Calculated properties

| Compound | Space group | System | Functional | Average volume per atom [Å³/atom] | experiment |
|---|---|---|---|---|---|
| PuLa<sub>2</sub>O<sub>6</sub> | No. 71 | - | r²SCAN | 14.2 | - |
| Nb<sub>2</sub>CSe<sub>2</sub> | No. 164 | - | vdW-DF-cx | 16.9 | - |
| SbBO<sub>3</sub> | No. 15 | - | r2SCAN+rVV10 | 13.6 | - |
| Sr3Al3Ge2SbO14 | P321 | - | r²SCAN | 13.1 | - |
| Ir<sub>2</sub>Nb<sub>2</sub>Ca | No. 139 | - | r²SCAN | 20.6 | - |
| Cd<sub>2</sub>HgMg<sub>2</sub>Se<sub>5</sub> | No. 119 | - | r2SCAN+rVV10 | 27.6 | - |
| BaSi2-type strontium digermanide | - | - | r²SCAN | 27.1 | SrGe2 (P-3m1): volume = 25.11 Å³/atom (diffraction) |
| Ti8Nb4Ge8H | Pm | no spin | r²SCAN | 15.5 | - |
| NbZn<sub>4</sub>Cd<sub>11</sub>Te<sub>16</sub> | No. 42 | - | r2SCAN+rVV10 | 32.8 | - |
| InAg<sub>3</sub>Ca<sub>4</sub> | No. 166 | - | LDA | 23.6 | - |
| NeCu<sub>64</sub> | No. 225 | nonmagnetic calculation | r²SCAN | 11.6 | - |
| CoCaGeH | No. 129 | - | r²SCAN | 15.0 | - |
| Pd<sub>12</sub>Mn<sub>3</sub>Zr | No. 123 | - | r²SCAN | 15.2 | - |
| Ga<sub>8</sub>Zn<sub>15</sub>MgO<sub>16</sub>N<sub>8</sub> | No. 1 | - | B3LYP | 12.1 | - |
| ScCuS<sub>2</sub> | No. 62 | - | r²SCAN | 18.2 | ScCuS2 (P3m1): volume = 18.40 Å³/atom (diffraction) |
| Sc3ZnN | R-3c | - | r²SCAN | 16.7 | - |
| KHC<sub>5</sub>O<sub>4</sub>S<sub>2</sub> | No. 14 | - | r²SCAN | 15.4 | - |
| Al<sub>2</sub>CaC<sub>2</sub> | No. 164 | - | r²SCAN | 13.0 | - |
| CaGeB<sub>2</sub>O<sub>6</sub> | No. 148 | - | HSE | 10.0 | - |
| BaZn2O3 | Immm | - | HSE | 13.3 | - |
| Al5As3Se3 | Cm | - | r²SCAN | 23.9 | - |
| rock salt zirconium monoarsenide | - | nonmagnetic calculation | r2SCAN+rVV10 | 20.2 | ZrAs (P63/mmc): volume = 20.16 Å³/atom (diffraction) |
| KSnO(AsO4) | Pna21 | - | r²SCAN | 15.6 | - |
| Rh<sub>4</sub>ScSi<sub>2</sub> | No. 62 | - | r²SCAN | 14.1 | - |
| RhLaS<sub>3</sub> | No. 62 | - | r2SCAN+rVV10 | 19.3 | - |
| lanthanum titanium oxynitride (LaTiO<sub>2</sub>N) | No. 24 | - | r²SCAN | 12.3 | - |
| Na2Ti3O7 | P21/m | - | HSE | 12.0 | volume = 12.16 Å³/atom (diffraction) |
| YLiGe | No. 216 | - | r2SCAN+rVV10 | 23.7 | - |
| Zr2GeAsTe2 | P-4m2 | - | r2SCAN+D4 | 24.0 | - |
| Al<sub>4</sub>GaSb<sub>5</sub> | No. 44 | - | HSE06+D3 | 28.1 | - |
| BiHf<sub>2</sub> | No. 12 | - | r²SCAN | 23.5 | - |
| VCaO<sub>2</sub> | No. 166 | - | HSE | 11.6 | - |